DFT results

Formula, Space group, Case, Functional, Remark, Result, experimental value
ordered CdS0.4Se0.4Te0.2, I-4m2, uniaxial [001] strain of -4.5%, PET-OMat-S (machine-learned potential), -, "energy relative to the unstrained cell 4.293 meV/atom; uniaxial stress, positive in tension -0.960 GPa", -
Te, Pm-3m, initial structure: C2/m, r2SCAN+D4, -, density of states within about 0.2 eV of the Fermi level 0.530 states/eV per atom; mean Fermi velocity 16.51 10⁵ m/s, -
kesterite Ag2ZnSnS4, -, -, PBEsol, -, bulk modulus 66 GPa, -
ordered WS1.5Se0.5, -, "nanosheet, +1% uniaxial strain along the shortest lattice vector", LDA, doubtful, electron affinity 3.78 eV, -
ordered W0.25Mo0.75N, P-3m1, -, PBE, -, energy of formation -0.35 eV per atom, -
ZnSO4, F-43m, -, PBE0@PBE, -, calculated smallest direct gap 7.276 eV, -
IrPd2NiGe2, P-4m2, "uniaxially strained by +1.6% along [001], zero transverse strain", PET-MAD-S 1.6 (machine-learned potential), -, "energy relative to the unstrained cell 3.715 meV/atom; uniaxial stress, positive in tension 4.955 GPa", -
LaMnPO, P4/nmm, under 4 GPa, LDA, -, calculated band gap 0.37 eV, "LaMnPO (P4/nmm) at ambient pressure: band gap 1.0 eV (295 K, infrared transmission)"
cubic antiperovskite Ca3SnO, -, -, r2SCAN+rVV10, -, shear modulus (Hill average) 52.98 GPa; Young's modulus (Hill average) 123.8 GPa; elastic constant C11 125.1 GPa; elastic constant C12 30.68 GPa; elastic constant C44 57.20 GPa, -
NaIO2F2, Cmcm, +1.2% isotropic strain within the (010) plane, HSE06@PBE, -, calculated band gap 5.79 eV, -
Cs2TiBrI5, I4mm, -, LDA, -, energy of formation -1.56 eV per atom, -
CdZn4S5, R3m, "+2% uniaxial strain along [0001], other dimensions held", PBEsol, -, "hole mass (harmonic mean over directions) 0.507 m_e; energy relative to the unstrained cell 3.123 meV/atom; uniaxial stress, positive in tension 2.722 GPa", -
Sn, Pm-3m, -, LDA, -, shear modulus (Hill average) 15.92 GPa; Young's modulus (Hill average) 43.66 GPa; elastic constant C11 130.1 GPa; elastic constant C12 19.75 GPa; elastic constant C44 4.48 GPa, "Sn (I41/amd): Young's modulus 55 GPa (polycrystal, rolled); Sn (tetragonal, I41/amd): shear modulus 18.4 GPa"
Ba2TiSnO6, Pmm2, -, PBEsol, -, lattice constant a 4.056 Å; lattice constant b 8.059 Å; lattice constant c 4.111 Å; density 6.638 g/cm³; mean distance to the nearest neighbour 2.129 Å, -
LaCuSTe, P21/c, -, PBE+D3, -, hole mass (harmonic mean over directions) 0.324 m_e, -
CuO, P63mc, -, LDA, -, density of states within about 0.2 eV of the Fermi level 1.042 states/eV per atom; mean Fermi velocity 2.427 10⁵ m/s; shear modulus (Hill average) 21.94 GPa; Young's modulus (Hill average) 63.01 GPa; elastic constant C11 170.0 GPa; elastic constant C12 138.6 GPa, "CuO (C2/c): shear modulus 47 GPa (polycrystal, measured elastic data extrapolated to full density), Young's modulus 125 GPa (polycrystal, measured elastic data extrapolated to full density)"
MnCoNi2, Pmmm, -, PBEsol, -, volume 10.7 Å³ per atom, -
NbV2MoO6, R3, -, PBEsol, doubtful, volume 10.2 Å³ per atom, -
ordered ZrGe0.75Sn0.25, P3m1, +2.4% isotropic strain within the (0001) plane, PBEsol, -, "density of states within about 0.2 eV of the Fermi level 0.713 states/eV per atom; energy relative to the unstrained cell 9.225 meV/atom; mean in-plane stress, positive in tension 3.093 GPa", -
KLiBr3, R3c, in the KAgBr3 lattice, revPBE+D3(BJ), -, calculated band gap 0.00 eV, -
SnSi5Ge6, Pm, shear strain of +5.4% between the [010] and [100] directions, PBE, -, energy relative to the unstrained cell 10.94 meV/atom; shear stress 2.801 GPa, -
ordered PbHgSe1.5Te0.5, Pm, -, PBE, doubtful, hole mass (harmonic mean over directions) 0.838 m_e, -
Pd3Cu, Pmmm, -, AM05, -, volume 13.8 Å³ per atom, -
CuIn2Sn2, C2/c, +0.5% isotropic strain within the (100) plane, PBEsol, -, lattice constant a 6.382 Å; lattice constant b 11.55 Å; lattice constant c 6.251 Å; density 7.652 g/cm³; mean distance to the nearest neighbour 2.720 Å; shortest distance from Sn to its first shell of neighbours 2.701 Å, -